First-principles data

At the PET-OMat-S (machine-learned potential) level, Ga3P2As (space group P3m1) shows an average volume per atom of 21.8 Å3/atom.

At the MACE-MPA-0 (machine-learned potential) level, Hf$_{2}$CoPt$_{3}$Si$_{4}$ (space group P$\bar{4}$m2) (+3% biaxial strain in the (001) plane) shows an average volume per atom of 15.6 Å3/atom.

According to AM05, WO3 (space group P4/nmm) has an average volume per atom of 13.9 Å3/atom. When it is measured, the volume is 13.83 Å³/atom (diffraction).

According to SevenNet-l3i5 (machine-learned potential), Ga6AlN7 (space group C2/m) (-0.5% biaxial strain in the (100) plane) has an average volume per atom of 9.5 Å3/atom.

At the DFT-PBEsol level, Mg2ZrGeN4 (space group Cm) shows an average volume per atom of 15.2 Å3/atom.

At the DFT-PBEsol level, BaSrMo$_{2}$O$_{6}$ (space group P4/mmm) (+1% biaxial strain in the (110) plane) shows an average volume per atom of 12.8 Å3/atom.

At the MACE-MPA-0 (machine-learned potential) level, Cu$_{3}$S$_{2}$Se (space group P$\bar{6}$m2) shows an average volume per atom of 18.3 Å3/atom.

At the DFT-PBE level, Na$_{2}$In$_{2}$O$_{3}$Se (space group Imm2) shows an average volume per atom of 17.1 Å3/atom.

At the MACE-MPA-0 (machine-learned potential) level, B2 ScAl shows an average volume per atom of 19.6 Å3/atom.

According to GFN1-xTB (tight binding), In4P3Sb (space group Amm2) (+2.4% uniaxial strain along [010]) has an average volume per atom of 28.4 Å3/atom.

At the DFT (r2SCAN) level, rock-salt silver iodide shows an average volume per atom of 28.7 Å3/atom. When AgI (P6mm) is measured, the volume is 34.45 Å³/atom (diffraction).

At the rigid-ion Morse (force field) level, titanium orthosilicate (TiSiO$_{4}$) (space group I4$_{1}$md) (-1.5% biaxial strain in the (100) plane) shows an average volume per atom of 9.2 Å3/atom.

According to DFT (r2SCAN), Cd$_{2}$SSe (space group R3m) has an average volume per atom of 27.0 Å3/atom.

At the MACE-MPA-0 (machine-learned potential) level, TaNbAsP (space group Pmm2) shows an average volume per atom of 16.6 Å3/atom.

According to AM05, ScAl$_{2}$N$_{3}$ (space group P3m1) (-1% biaxial strain in the (0001) plane) has an average volume per atom of 11.6 Å3/atom.

At the PET-OMat-S (machine-learned potential) level, Ni$_{4}$AgCuSn$_{2}$ (space group P4/mmm) (+1% uniaxial strain along [100]) shows an average volume per atom of 14.0 Å3/atom.